When unstrained GeO2 (P42/mnm) is measured, the electronic permittivity is 4.1 (in the basal plane). When unstrained GeO2 (tetragonal, rutile, P42/mnm) is measured, the refractive index is 2.05. At the r2SCAN+D3(BJ) level, rutile GeO2 in P42/mnm (+1% uniaxial strain along [110]) shows a lowest zone-centre optic mode frequency (negative when imaginary) of 166.7 cm^-1, a mean high-frequency relative permittivity of 3.998 and a long-wavelength index of refraction (isotropic average) of 2.000.
Experiment gives unstrained CdSe (P63mc) a thermal conductivity of 0.063 W/(cm K) (300 K). According to r2SCAN, zinc-blende CdSe (+2% (110) biaxial strain) has a lowest zone-centre optic mode frequency (negative when imaginary) of 155.8 cm^-1, a directionally averaged lattice thermal conductivity κ_L at 300 K of 8.755 W/mK and a lattice thermal conductivity (κ_xx + κ_yy + κ_zz)/3 at 300 K with one isotope per element of 9.004 W/mK.
According to PET-MAD-S 1.6 (machine-learned potential), GeSn₆C in P3m1 has a lowest zone-centre optic mode frequency (negative when imaginary) of 26.39 cm^-1.
According to SevenNet-l3i5 (machine-learned potential), Al₄N₂PSb in Cm has a lowest zone-centre optic mode frequency (negative when imaginary) of 85.70 cm^-1.
At the r2SCAN level, ordered Cd₀.₇₅Hg₀.₂₅S₀.₅Se₀.₅ in R3m (shear strain of +2.25% between the [0001] and [112̄0] directions) shows a lowest zone-centre optic mode frequency (negative when imaginary) of 19.92 cm^-1.
At the rVV10 level, TiAuCl₆ in P1̄ (at the lattice parameters of ZrAuCl₆) shows a lowest zone-centre optic mode frequency (negative when imaginary) of 54.77 cm^-1.
At the PBEsol level, Al₃NAs₂ in I4̄m2 (+4.5% (001) biaxial strain) shows a lowest zone-centre optic mode frequency (negative when imaginary) of 85.07 cm^-1, a directionally averaged lattice thermal conductivity κ_L at 300 K of 11.03 W/mK, a phonon thermal conductivity perpendicular to the c-axis at 300 K of 12.86 W/mK and a lattice thermal conductivity (κ_xx + κ_yy + κ_zz)/3 at 300 K with one isotope per element of 11.03 W/mK.
According to HSE06, Mg4LaY in F-43m (-4.5% biaxial strain in the (110) plane) has a lowest zone-centre optic mode frequency (negative when imaginary) of 55.58 cm^-1.
At the HSE06 level, MgSrF₂ in R3̄m shows a lowest zone-centre optic mode frequency (negative when imaginary) of -108.7 cm^-1.
At the r2SCAN level, La₃RuZn₂ in P4/mmm (-0.8% (001) biaxial strain) shows a lowest zone-centre optic mode frequency (negative when imaginary) of 41.87 cm^-1.
At the PBEsol level, CdHg3ZnSe5 in Imm2 (at 8 GPa) shows a lowest zone-centre optic mode frequency (negative when imaginary) of -27.23 cm^-1.
According to PBEsol, Lu₂BiSbO₆ in R3 has a lowest zone-centre optic mode frequency (negative when imaginary) of 72.97 cm^-1, a mean high-frequency relative permittivity of 5.095, a long-wavelength index of refraction (isotropic average) of 2.257 and an optical birefringence (extraordinary minus ordinary) of -0.054.